First-principles data

anti-ReO3 Cu3N, +2.25% biaxial strain in the (001) plane
functional: LAK
energy relative to the unstrained cell: 8.034 meV/atom
mean in-plane stress, positive in tension: 4.578 GPa

W3VCN [#44], +1.5% biaxial strain in the (010) plane
functional: r2SCAN+rVV10
density of states within about 0.2 eV of the Fermi level: 0.387 states/eV per atom

delafossite CuAlO2 [#166], +1% uniaxial strain along [0001]
functional: PBEsol
energy relative to the unstrained cell: 1.550 meV/atom
uniaxial stress, positive in tension: 5.232 GPa

MgCd3HgS5 [#160]
functional: PET-OMat-S+D3(BJ) (machine-learned potential)
remark: without LO-TO splitting
highest zone-center phonon: 367 cm⁻¹

Nb3ReS8 [R3m]
functional: GFN1-xTB (tight binding)
remark: doubtful: it relaxed to a cell whose proportions differ from the given one's by over 8%
elastic constant C44: 11.35 GPa
Poisson's ratio (Hill average): 0.316

PbCdSe2 [#115]
functional: HSE06
lowest optical phonon at the zone centre (negative if imaginary): -28.65 cm⁻¹

AgGeSb [#186]
functional: r²SCAN
remark: without LO-TO splitting
highest zone-center phonon: 175 cm⁻¹

La2NiCuGe2 [P-6m2]
functional: PBEsol
lowest optical phonon at the zone centre (negative if imaginary): 78.34 cm⁻¹
resistivity from phonons at 300 K (in the basal plane): 28.30 μΩ cm
resistivity from phonons at 300 K (along c): 293.0 μΩ cm
electron-phonon coupling constant λ: 0.291
electrons' mean free path at 300 K: 6.799 nm

InS [#58], -2.4% biaxial strain in the (100) plane
functional: vdW-DF2
volume: 28.1 Å³ per atom
observed: unstrained InS (Pnnm): volume = 23.29 Å³/atom (diffraction)

W2MoNi [#123]
functional: PET-OMat-S (machine-learned potential)
elastic constant C44: 144.3 GPa
Poisson's ratio (Hill average): 0.382
longitudinal speed of sound in a polycrystal: 4.872 km/s
transverse speed of sound in a polycrystal: 2.126 km/s
elastic Debye temperature: 291.6 K

Zr3CuAu5Al3 [#44]
functional: EAM (force field)
remark: without LO-TO splitting
highest zone-center phonon: 210 cm⁻¹

ZrTiPt [#107]
functional: PBEsol
elastic Debye temperature: 314.8 K

KRb3Ag4Se4 [I4mm], +1.8% shear strain between [001] and [110]
functional: r²SCAN
remark: without LO-TO splitting
highest zone-center phonon: 141 cm⁻¹

Cr3Si-type V3Pt, +2.4% biaxial strain in the (001) plane
functional: LDA
volume: 13.6 Å³ per atom
observed: unstrained V3Pt (Pm-3n): volume = 13.89 Å³/atom (diffraction)

WRuN2 [#156]
functional: r²SCAN
remark: doubtful: it relaxed to a cell whose proportions differ from the given one's by over 8%
volume: 11.8 Å³ per atom

Ba2RuAlO6 [#225], +4.5% shear strain between [110] and [001]
functional: HSE12
remark: not the ground state
lowest optical phonon at the zone centre (negative if imaginary): 135.0 cm⁻¹

BaSrCoNiO6 [F-43m]
functional: AM05
density of states within about 0.2 eV of the Fermi level: 0.790 states/eV per atom
spin polarisation near the Fermi level: -73.04 %
largest spin moment on one atom: 1.809 μB

SrMoF6 [#149], -0.8% biaxial strain in the (11-20) plane
functional: HSE06
lattice constant a: 5.454 Å
lattice constant c: 5.287 Å
density: 3.591 g/cm³
mean distance to the nearest neighbour: 2.013 Å
shortest distance from Sr to its first shell of neighbours: 2.435 Å
longest distance from Sr to its first shell of neighbours: 2.437 Å

NaLiCdSnS3Se [#1]
functional: PBEsol
shear modulus (Hill average): 10.45 GPa
Young's modulus (Hill average): 28.58 GPa
highest zone-centre vibration of the computed cell: 343.6 cm⁻¹
energy of mixing from Li2CdSnS3Se and Na2CdSnS3Se in the Cm structure: 10.37 meV/atom
Poisson's ratio (Hill average): 0.367
longitudinal speed of sound in a polycrystal: 3.718 km/s

MgWO4 [P21/c]
functional: LDA
remark: doubtful
hole mass (harmonic mean over directions): 3.188 m_e

delafossite CuInO2
functional: SevenNet-0 (machine-learned potential)
lowest optical phonon at the zone centre (negative if imaginary): 109.9 cm⁻¹

AlSc3GaN5 [#160]
functional: r²SCAN
remark: without LO-TO splitting
highest zone-center phonon: 722 cm⁻¹

Nb6CN5 [#155]
functional: PBEsol+DMFT
largest lasting moment of a d shell in the paramagnet: 0.069 μB
largest instantaneous moment of a d shell: 1.589 μB
mass enhancement of the quasiparticles: 1.083

NaCl-type GaN, -3% biaxial strain in the (111) plane, other dimensions held
functional: PET-OMat-S+D3(BJ) (machine-learned potential)
remark: without LO-TO splitting
highest zone-center phonon: 298 cm⁻¹
observed: unstrained GaN (F-43m): highest zone-centre phonon = 552 cm⁻¹

NaBaSrO6I [#216]
functional: PBEsol
shear modulus (Hill average): 47.94 GPa
Young's modulus (Hill average): 121.8 GPa
highest zone-centre vibration of the computed cell: 731.8 cm⁻¹
Poisson's ratio (Hill average): 0.271
longitudinal speed of sound in a polycrystal: 5.193 km/s
transverse speed of sound in a polycrystal: 2.911 km/s

ordered Mg0.75Hg0.25Se [#215], on the lattice of Mg3HgS4
functional: r²SCAN
theoretical smallest direct gap: 2.229 eV

HfAuZnIn [#216]
functional: PBEsol
bulk modulus: 123 GPa

MgHfO3 [R3c]
functional: DD-RSH-CAM
theoretical band gap: 8.42 eV

orthorhombic ZrMo2O8, -0.8% biaxial strain in the (001) plane
functional: PBEsol
static dielectric constant: 12.4

K2Tl3InBr6 [#5], +1.5% biaxial strain in the (001) plane
functional: r²SCAN
lattice constant a: 8.254 Å
lattice constant b: 14.38 Å
lattice constant c: 7.987 Å
density: 4.798 g/cm³
mean distance to the nearest neighbour: 3.310 Å
shortest distance from Br to its first shell of neighbours: 3.295 Å

Ba2NCl [#166]
functional: EV93
theoretical band gap: 1.42 eV

Sr3Ga2SnSi [#44]
functional: HSE06
elastic Debye temperature: 284.0 K